Calculated properties

When KCu3Ni3Ga(P2O7)4 in P2 is calculated with r2SCAN+U, the ρ$_{calc}$ is 4.06 g/cc and the energy relative to the most stable decomposition products is 44 meV/atom.

When BeCo$_{6}$Ta in Fm-3m, No. 225 is calculated with r2SCAN, the bulk modulus K is 206 GPa.

When the (331) surface of PaIrSi in F-43m is calculated with r2SCAN (remark: may be polar), the specific surface energy is 1.46 J/m^2.

We ran r2SCAN on a dilute In solute in Ta3Si in P42/n and found that its ΔH$_{sol}$(In) is 1.34 eV, its solution energy of In at the solubility limit is 1.36 eV, its ΔV per In atom is 9.3 Å^3 and its binding energy of the indium–vacancy complex is 0.16 eV.

We ran r2SCAN on a (001) slab of TaSiAs in P4/nmm, No. 129 and found that its specific surface energy is 0.56 J/m^2.

When kesterite copper zinc silicon selenide is calculated with HSE06, the cell volume per atom is 21.5 Å³/atom.

When Ba2LuBO2N2 in C2/m is calculated with r2SCAN, the ρ$_{calc}$ is 6.47 g/cc and the cohesion energy is 5.98 eV/atom.

We ran r2SCAN on Cd$_{2}$Pd$_{3}$Mn in P2/m, No. 10 and found that its cell volume per atom is 16.3 Å³/atom.

When Ta$_{16}$Ca$_{8}$O$_{31}$ in Cm, No. 8 is calculated with the study of doping limits (r2SCAN, against HSE06's band edges), the n-type pinning energy below the CBM is 1.53 eV and the p-type Fermi level limit above E$_{v}$ is -1.17 eV.

We ran r2SCAN on a (116) slab of In$_{2}$Zr in I4$_{1}$/amd, No. 141 and found that its specific surface energy is 0.96 J/m^2.

When Ti2V5W2Cd5 in P4/mmm is calculated with r2SCAN, the ρ$_{calc}$ is 9.00 g/cc, the energy relative to the most stable decomposition products is 35 meV/atom, the cohesion energy is 3.87 eV/atom and the total density of states (TDOS) at E$_{F}$ is 0.79 per eV per atom.

When WNaO$_{3}$ in Im-3, No. 204 is calculated with r2SCAN, the cell volume per atom is 11.5 Å³/atom. Measurements on WNaO3 (Pm-3m) find a volume of 11.50 Å³/atom (diffraction).

When Ru$_{2}$GeSi in Fm-3m, No. 225 is calculated with r2SCAN, the weighted surface energy of the Wulff shape is 1.46 J/m^2, the relative area of the most exposed facet family in the Wulff construction is 93 %, the flatness of the Wulff construction is 1, the elongation of the Wulff polyhedron is 1, the equilibrium morphology sphericity is 0.92 and the formation energy ΔE$_{f}$ for a 5 nm crystallite is -0.252 eV/atom.

We ran HSE06 on Sr$_{4}$GeS$_{2}$ in I4$_{1}$/amd, No. 141 and found that its computed band gap is 0.87 eV.

We ran r2SCAN+rVV10 on a (110) slab of anti-K2NiF4-type Ca$_{4}$As$_{2}$O and found that its specific surface energy is 0.93 J/m^2.

We ran r2SCAN on HgAg$_{2}$Pt$_{2}$ in I4/mmm, No. 139 (NSP calculation) and found that its bulk modulus K is 151 GPa.